scheelite zirconium orthogermanate, silicon incorporated on the oxygen sublattice (Si_{O}), Si doping level: 6.25% | DFT-HSE06 | length of lattice vector c: 10.79 Å | mean separation between the doped site and its nearest neighbour (NN): 1.715 Å | relative change in volume per atom: 11.78 %
BaCaZn2Ge2 in P-3m1, (11-20) surface, 4.3 Å film | PET-OMAD-S (machine-learned potential) | surface formation energy: 0.76 J/m²
monoclinic Ge11SiC4 in #6, neutral vacant germanium site (Va_{Ge}) (site 5 of 11), 48-atom cell, chemical potentials of the pure elements | r²SCAN+SOC (remark: doubtful: it includes the strain energy of another functional's geometry) | ΔEf: 0.36 eV
RbAgHgTe2 in C2/m, (100) surface, 6.9 Å film | PET-OMAD-S (machine-learned potential) | surface formation energy: 0.15 J/m²
tetragonal Rb2PdH4 in #139, barium incorporated on the rubidium sublattice (Ba_{Rb}), substituted fraction x = 1/8 | DFT-HSE06 | calculated largest Eg near the Fermi energy: 3.441 eV | calculated energy of the lowest unoccupied state relative to the highest occupied state: 0.000 eV
trigonal In2Ga2SSe3 in #156, neutral vacant indium site (Va_{In}) (next to 1 In and 3 Se), cell size N_atoms = 32 | rev-vdW-DF2 (remark: doubtful: the moment doesn't fit the electron count, so bands are partly filled on this k-mesh) | calculated energy of the lowest unoccupied state relative to the highest occupied state: 0.000 eV
orthorhombic SrIr in #62 | optB88-vdW | D(E) averaged from about 0.4 eV below to about 0.4 eV above EF: 0.547 states/eV per atom
In5Ga3Se5S3 in P3m1, neutral Ga vacancy (site 1 of 3), 48-atom cell | rVV10 (remark: doubtful: the moment doesn't fit the electron count, so bands are partly filled on this k-mesh) | calculated energy of the lowest unoccupied state relative to the highest occupied state: 0.000 eV
SrMoO4 in I41/amd | HSE06+BSE | Eb (lowest direct exciton): 2.118 eV | lowest optically allowed excitonic transition energy: 3.749 eV | BSE refractive index at 589 nm: 1.852 [measured: SrMoO4 (I41/a): refractive index 1.91 (at 589 nm)]
tetragonal Pd7SnP2Te2 in #139 | r²SCAN+SOC (remark: doubtful: it includes the strain energy of another functional's geometry) | formation enthalpy: -0.45 eV per atom
(100)-oriented orthorhombic ScBiO3 surface in #62, t_film = 8.8 Å | DFT-r2SCAN | calculated Eg: 2.52 eV
orthorhombic ZrW2O8 (zirconium tungstate) in #31 | HISS | calculated largest Eg near the Fermi energy: 5.845 eV | calculated energy of the lowest unoccupied state relative to the highest occupied state: 5.845 eV [measured: ZrW2O8 (P213): optical gap 4.0 eV (at an unstated temperature)]
A15 Nb3Sn in Pm-3n, Hf substituting for Nb, 1 in 24 | DFT-r2SCAN | lattice constant a: 5.315 Å | average of the 14 shortest interatomic distances from the doping site: 3.110 Å | relative change in volume per atom: 0.612 %
(11-20)-oriented rhombohedral BaIrIn2 surface in #160, t_film = 9.3 Å | r²SCAN+SOC | D(E) averaged from about 0.2 eV below to about 0.2 eV above EF: 0.770 states/eV per atom
(100)-oriented tetragonal ScMn2Al5 surface in #139, t_film = 9.8 Å | PET-OMat-S (machine-learned potential) | surface formation energy: 1.57 J/m²
AuCu2GaTe4 in I-42m | DFT-r2SCAN | lattice constant a: 6.044 Å | length of lattice vector c: 11.95 Å
GeS (germanium(II) sulfide), neutral vacant sulfur site (Va_{S}) in a sheet, cell size N_atoms = 32 | DFT-r2SCAN (remark: doubtful) | ionization potential (IP): 6.00 eV
Fe3Al2Si3 in P-1, Mo substituting for Al (13-fold site), 1 in 8 | PBEsol+SOC | magnitude of the largest atomic orbital magnetic moment: 0.009 μ_B
tetragonal HfCo2Al5 in #139 | DFT-PBEsol | volume: 14.1 Å³ per atom
trigonal Pb2SnSSe2 in #164 | MACE-MPA-0 (machine-learned potential) | second-order elastic constant C44: 33.14 GPa | Hill-averaged Poisson ratio: 0.301 | polycrystalline longitudinal elastic wave velocity vl: 3.251 km s⁻¹ | aggregate shear-wave velocity VS: 1.736 km s⁻¹ | elastic Debye temperature θD: 189.2 K
chalcopyrite copper thiogallate, hafnium incorporated on the copper sublattice (Hf_{Cu}), substituted fraction x = 1/8 | SCAN (remark: doubtful: the moment doesn't fit the electron count, so bands are partly filled on this k-mesh) | net spin magnetisation per cell: 1.657 μ_B | maximum local spin moment: 0.659 μ_B
rhombohedral Pt2CuZn in #166 | MACE-MPA-0 (machine-learned potential) | formation enthalpy: -0.30 eV per atom
tetragonal MgHf12In3 in #123, zirconium incorporated on the hafnium sublattice (Zr_{Hf}) (site 4 of 5), Zr doping level: 4.17% | DFT-r2SCAN | D(E) averaged from about 0.4 eV below to about 0.4 eV above EF: 0.811 states/eV per atom
(010)-oriented orthorhombic BaCu2Si surface in #59, t_film = 13.1 Å | vdW-DF-cx (remark: doubtful: it includes the strain energy of another functional's geometry) | surface formation energy: 1.10 J/m²
cubic Laves phase NbCo2, chromium incorporated on the cobalt sublattice (Cr_{Co}), substituted fraction x = 1/16 | DFT-PBEsol | ΔE_sub: 0.12 eV
triclinic Y4Al3GaO12 in #2 | DFT-PBEsol | formation enthalpy: -3.31 eV per atom
Cr3Si-type Nb3Pt, molybdenum incorporated on the platinum sublattice (Mo_{Pt}), substituted fraction x = 1/8 | DFT-r2SCAN | ΔE_sub: 1.16 eV
(100)-oriented orthorhombic YAu surface in #63, t_film = 7.4 Å | r²SCAN+SOC | surface formation energy: 1.27 J/m²
orthorhombic V3C in #63, sulfur incorporated on the carbon sublattice (S_{C}), substituted fraction x = 1/6 | rMS-RPBEl (remark: doubtful: it includes the strain energy of another functional's geometry) | ΔE_sub: -0.32 eV
(110)-oriented orthorhombic CoNi3Si4 surface in #26, t_film = 8.5 Å | DFT-r2SCAN | D(E) averaged from about 0.2 eV below to about 0.2 eV above EF: 0.399 states/eV per atom
orthorhombic Sr2Ag in #62 | r²SCAN+SOC | volume: 38.4 Å³ per atom
tetragonal VSiTe in #129 | r²SCAN+D3(BJ) | D(E) averaged from about 0.4 eV below to about 0.4 eV above EF: 0.554 states/eV per atom